First-principles data

| compound | symmetry | case | method | result | measured |
|---|---|---|---|---|---|
| 2H delafossite CuCrO$_{2}$ | - | ε$_{biax}$ = +0.75% in the (0001) plane | PBEsol | lattice constant a 2.987 Å; lattice constant c 11.26 Å; density 5.634 g/cm³; mean distance to the nearest neighbour 1.870 Å; shortest distance from Cr to its first shell of neighbours 1.984 Å; longest distance from Cr to its first shell of neighbours 1.984 Å | unstrained CuCrO2 (P63/mmc): a = 2.974, c = 11.4 Å (diffraction) |
| MnAg$_{5}$Al | #123 | - | r2SCAN | volume 18 Å³ per atom | - |